First-principles data

According to WC, InNaSTe (Cc) has a computed smallest direct gap of 1.468 eV.

According to rVV10, WTaSe3Te (Pm) has a mean atomic volume of 23.4 Å³/atom.

At the r2SCAN meta-GGA level, HfPdPb (F-43m) shows a ρ_calc of 12.45 g/cc, an average nearest-neighbour interatomic distance of 2.773 Å, a length of lattice vector a of 6.403 Å and an average of the 8 shortest interatomic distances from the Pd site of 2.773 Å.

According to Stillinger-Weber (force field), Cd6S5Te (P3m1) has a K0 of 59 GPa.

At the OFR2 level, CuCaPN (P4/nmm) shows a near-Fermi-level density of states (DOS, window half-width ≈ 0.2 eV) of 0.187 states/eV per atom.

According to r2SCAN meta-GGA, 2H-SiC (P6_3mc) ((11-20) plane strained biaxially by +1.6%) has an E_strain of 9.362 meV atom⁻¹ and a mean in-plane stress (negative in compression) of 8.855 GPa.

According to HSE06 hybrid DFT, SiGeO4 (I-4) (1 + 1 superlattice) has a computed band gap Eg of 6.79 eV.

According to r2SCAN meta-GGA, In4ZnSb4S (R3m) (remark: without LO-TO splitting) has a highest Γ-point phonon frequency of 299 cm⁻¹.

According to N12, Cd4SSe2Te (I-42m) has an orientationally averaged effective hole mass (harmonic average) of 0.203 mₑ.

At the r2SCAN meta-GGA level, Al2B3N5 (I-4m2) ((100) plane strained biaxially by -1%) shows an E_strain of 3.918 meV atom⁻¹ and a mean in-plane stress (negative in compression) of -7.962 GPa.

At the r2SCAN meta-GGA level, barium lead titanium oxide (BaPbTi2O6) (Pmm2) shows an E_f of -3.02 eV atom⁻¹.

According to mBEEF, HgSnSrO2Cl2 (Cm) has an E_f of -1.71 eV atom⁻¹.

At the HSE06 hybrid DFT level, Ca4H7F (P-43m) shows a computed band gap Eg of 2.12 eV.

According to WC, TiTaNi (Fmmm) has a near-Fermi-level density of states (DOS, window half-width ≈ 0.2 eV) of 1.063 states/eV per atom.

At the vdW-DF level, intermetallic Au3In (Pm-3m) shows a mean atomic volume of 20.3 Å³/atom. When Au3In (Pmmn) is measured, the volume is 17.98 Å³/atom (diffraction).

At the PET-OMat-S+D3(BJ) (machine-learned potential) level, KRbH2Cl4 (I422) shows an isotropic shear modulus μ (Hill approximation) of 7.27 GPa, an E_Hill of 18.86 GPa, an ω_max(Γ) of the simulation cell of 919.7 cm⁻¹, an enthalpy of mixing ΔH_mix from the I4/mcm end members KHCl2 and RbHCl2 of 3.765 meV atom⁻¹, a ν_VRH of 0.298 and an isotropic aggregate VP of 3.353 km/s.